DFT results

At the HSE06 hybrid DFT level, Pd substituting for Ca in Ca2Al2O5 (space group Ima2) (1 in 8) shows a computed widest gap in the density of states around E_F of 2.745 eV, a computed E_gap (HOMO-LUMO) of 2.745 eV, a M_tot per cell of 2 Bohr magnetons and a largest atomic spin magnetic moment of 1.366 Bohr magnetons.
At the HSE06 hybrid DFT level, Cd4Zn2Se3Te3 (space group P3m1) shows a computed widest gap in the density of states around E_F of 1.165 eV and a computed E_gap (HOMO-LUMO) of 1.165 eV.
At the PBE0 level, a substitutional Se impurity at the vanadium site (Se_V) in B-V2O5 (space group C2/c) (site fraction 1/8) shows a computed widest gap in the density of states around E_F of 1.843 eV, a computed E_gap (HOMO-LUMO) of 1.843 eV, a M_tot per cell of 1 Bohr magnetons and a largest atomic spin magnetic moment of 0.152 Bohr magnetons. In experiments on undoped V2O5 (Pmmn), the band gap is 2.3 eV.
According to DFT (PBEsol), a substitutional O impurity at the S site (O_S) (4-fold site) in monoclinic BiCaS2Br (space group C2/m) (site fraction 1/12) has a computed widest gap in the density of states around E_F of 1.873 eV and a computed E_gap (HOMO-LUMO) of 1.873 eV.
At the N12-SX level, MoO3-II (space group P21/m) shows a computed widest gap in the density of states around E_F of 3.472 eV and a computed E_gap (HOMO-LUMO) of 3.472 eV. As measured, MoO3 (orthorhombic alpha-MoO3, Pnma) has a band gap of 3.2 eV.
According to DD-RSH-CAM, Te substituting for S (site 1 of 2) in InPS2Se2 (space group P1) (1 in 12) has a computed widest gap in the density of states around E_F of 3.143 eV and a computed E_gap (HOMO-LUMO) of 3.143 eV.
According to HSE06 hybrid DFT, a neutral F vacancy (next to 1 Sc and 1 Sn) in ScSnF5 (space group C2/c) (28-atom cell) has a computed widest gap in the density of states around E_F of 2.572 eV, a computed E_gap (HOMO-LUMO) of 1.615 eV, a M_tot per cell of 1 Bohr magnetons and a largest atomic spin magnetic moment of 0.130 Bohr magnetons.
According to HSE06 hybrid DFT, a substitutional Ti impurity at the W site (Ti_W) in tetragonal WO3 (space group P4/nmm) (with 12.5% titanium) (remark: doubtful: the run may have ended in a false, metastable or unconverged electronic or spin state) has a computed widest gap in the density of states around E_F of 2.102 eV and a computed E_gap (HOMO-LUMO) of 0.000 eV. Experimentally, undoped WO3 (phase not stated) has a band gap of 2.7 eV (indirect, approximate).
At the HSE06 hybrid DFT level, a substitutional N impurity at the O site (N_O) (next to 1 Zn) in orthorhombic ZnSr2O3 (space group Immm) (site fraction 1/15) shows a computed widest gap in the density of states around E_F of 1.967 eV, a computed E_gap (HOMO-LUMO) of 1.967 eV, a M_tot per cell of 1 Bohr magnetons and a largest atomic spin magnetic moment of 0.698 Bohr magnetons.
According to r2SCAN meta-GGA, a substitutional Li impurity at the Sn site (Li_Sn) in trigonal SnPbMgSe3 (space group P3m1) (site fraction 1/4) has a computed widest gap in the density of states around E_F of 0.493 eV and a computed E_gap (HOMO-LUMO) of 0.000 eV.
According to HSE06 hybrid DFT, a substitutional Cu impurity at the Zn site (Cu_Zn) (site 4 of 4) in monoclinic Zn4Hg3Te7 (space group Cm) (site fraction 1/12) has a computed widest gap in the density of states around E_F of 0.799 eV and a computed E_gap (HOMO-LUMO) of 0.000 eV.
According to r2SCAN meta-GGA, monoclinic ZnHgTe2 (space group P2) has a computed widest gap in the density of states around E_F of 0.536 eV and a computed E_gap (HOMO-LUMO) of 0.536 eV.